We ran SCAN on ScAlN₂ in P4/mmm (at 6 GPa) and found that its average volume per atom is 10 A^3/atom.

We ran PET-OMat-S (machine-learned potential) on β-Sn in I41/amd (-1.2% uniaxial strain along [100]) and found that its average volume per atom is 28 A^3/atom. When unstrained Sn (I41/amd) is measured, the volume is 27.06 Å³/atom (298 K, diffraction).